InCuBe2Te4 [I-42m], cell parameters taken from Be2CuGaTe4; PBEsol (remark: doubtful); mean clamped-ion dielectric constant 9.887; mean long-wavelength refractive index 3.144
Y2SiC2N6 [C2/m]; PBEsol; E_f -0.69 eV atom⁻¹
SnIn2AgAu2 [P-4m2]; PBEsol; lowest zone-center optical phonon frequency (negative if imaginary) 39.10 cm-1; e-ph resistivity at 300 K (I ∥ ab) 13.01 μΩ-cm; c-axis electron-phonon resistivity at 300 K 18.35 μΩ-cm; electron-phonon coupling constant λ 0.542; mean free path l_e of conduction electrons at 300 K 9.332 nm
CaNaCO3F [P-6m2]; SevenNet-0 (machine-learned potential); volume per atom 13.9 Å3/atom
SnTiZr [P4/nmm]; PBEsol; basal-plane ρλ 10.22 10⁻¹⁶ Ω m²; ρλ along the c-axis 40.52 10⁻¹⁶ Ω m²; polycrystalline Poisson's ratio ν (Hill average) 0.354
Cd2GeS4 [I-42m]; r2SCAN; mass per unit volume 3.974 g/cc; average nearest-neighbor distance 2.313 Å; lattice parameter along the a axis 5.988 Å; c-axis length 9.920 Å; average Cd-site bond length (4 nearest neighbors) 2.546 Å
AuCu3Sb8 [C2/m]; r2SCAN+SOC; volume per atom 23.9 Å3/atom
TaSnK2O6 [Fm-3m]; LDA; volume per atom 12.8 Å3/atom
CsHF [C2/m], +1.5% uniaxial strain along [100]; HSE06; calculated smallest direct gap 7.331 eV
V3TaCN [Imm2]; PBEsol (remark: without LO-TO splitting); top zone-centre optical mode 758 cm-1
CaBa2S3 [Immm]; PBEsol (remark: doubtful); electron band mass 0.42 mₑ
SnSr4GeO8 [C2/m]; r2SCAN; compression modulus 130 GPa
YLi2RbCl6 [R-3], at 4 GPa; MACE-MPA-0+D3(BJ) (machine-learned potential); volume per atom 24.2 Å3/atom
Si2CN4 [Aea2], [001]–[100] shear strain: +0.75%; r2SCAN+D3(BJ)-ATM; total energy per atom referenced to zero strain 0.205 meV atom⁻¹; shearing stress 0.669 GPa
PbCd2S2Te [Imm2]; WC; electron band mass 0.40 mₑ
HfY2Mg3 [P4/mmm]; WC; volume per atom 24.4 Å3/atom
cubic zinc telluride; PBEsol+U (remark: without LO-TO splitting); top zone-centre optical mode 182 cm-1; vs observed: highest zone-centre phonon 177 cm⁻¹ (zinc blende, single crystal, 300 K, off-resonance Raman)
Ba2As [I4/mmm], (100) biaxial strain, ε_∥ = +3%, ε_⊥ = 0; MACE-MPA-0 (machine-learned potential) (remark: without LO-TO splitting); top zone-centre optical mode 98 cm-1
Zn4SSe3 [I-42m]; r2SCAN; static relative permittivity 9.3
molybdenum dinitride [P63/mmc], at 20 GPa; WC; calculated E_g 1.05 eV
HfHgCl6 [R-3], under uniaxial strain of +3% in the [0001] direction; PBEsol; volume per atom 25.2 Å3/atom
PtSn2SSe5 [P3m1], at 2 GPa; optB88-vdW; calculated E_g 0.00 eV
In3Nb2HfTi6 [Cmmm], (001) in-plane biaxial strain of -2.4%; r2SCAN+rVV10+SOC; DOS near E_F (about ±0.4 eV) 1.029 states/eV per atom; total energy per atom referenced to zero strain 9.886 meV atom⁻¹; mean in-plane stress (negative in compression) -3.611 GPa
HfSSe [P3m1]; r2SCAN+D3(BJ); lattice parameter along the a axis 3.681 Å; c-axis length 6.037 Å; mass per unit volume 6.785 g/cc; average nearest-neighbor distance 2.577 Å; minimum first-shell distance around Se 2.662 Å; distance from Se to its farthest first-shell neighbor 2.662 Å